alpha-TeO$_2$
functional: DFT-r2SCAN
bulk modulus K: 40 GPa
lab value: bulk modulus = 44.4 GPa (paratellurite, powder, isothermal, diamond anvil cell XRD)

Ca3Si4 (P63/m), (12-31) surface
functional: DFT-r2SCAN
remark: may be polar
surface energy σ: 1.0 J/m2

DyVO3 (Pnma)
functional: r²SCAN+U
remark: 4f moments left out
saturation magnetisation μ_0M_s: 0.00 T

La$_2$Co$_3$O$_7$ (P2$_1$, monoclinic)
functional: DFT-r2SCAN
enthalpy of formation: -2.2 eV per atom

MnScAlSe4 (P3m1)
functional: r²SCAN+rVV10
computed band gap: 0.0 eV

VWFe$_6$ (Amm2, orthorhombic)
functional: OFR2
net spin moment: 0.4 Bohr magnetons per atom

La$_2$NiMnO$_6$ (P321, trigonal)
functional: r²SCAN+U
site magnetic moment (max.): 2.56 μ_B
saturation magnetisation μ_0M_s: 0.00 T
energy change from FM to the most stable non-FM ordering: -46.8 meV per magnetic atom
lab value: La2NiMnO6 (P21/c): net moment = 0.495 μB/atom (roughly, at 5 K, from the saturation magnetisation, on a polycrystal); La2NiMnO6 (double perovskite): ordered moment = 3 μB (ceramic, for Mn, neutron diffraction)

CoTi2WN5 (Cmc21)
functional: DFT-r2SCAN
computed band gap: 0.3 eV